Computed values

Q: What does HSE06+D3 give for tetragonal Ba2 Cl2 Cu3 O4 (I4/mmm, No. 139)?
A: The net spin moment is 0.09 μB/atom.

Task: estimate the PBE0 result for CsAg5Te3 (P42/mnm).
Answer: calculated smallest direct gap 1.35 eV

Q: What does r2SCAN+rVV10, corrected for spin-orbit coupling give for orthorhombic In1 Na1 O6 Te2 (Pbca, No. 61)?
A: The calculated energy band gap is 3.45 eV.

Task: estimate the HSEsol result for GdB6 (Pm-3m).
Answer: isotropic shear modulus 102 GPa, isotropic modulus of elasticity E 260 GPa, isotropic Poisson's ratio 0.267, second-order elastic constant C11 502 GPa, second-order elastic constant C12 27.8 GPa and second-order elastic constant C13 27.8 GPa
When it is measured, the Young's modulus is 209 GPa (polycrystal, 96.7% dense), the C11 is 467 GPa (single crystal, 200 K, ultrasonic) and the C12 is 51 GPa (single crystal, 200 K, ultrasonic).